Computed values

Formula  Symmetry  System  Theory  Mean atomic volume [Å3/atom]  experimental value
Ga4AlP3As2  R3m  -3% biaxial strain in the (10-10) plane  DFT-PBEsol  20  -
TiO2(B)  -  -  TM  12  TiO2 (P42/mnm): volume = 10.39 Å³/atom (diffraction)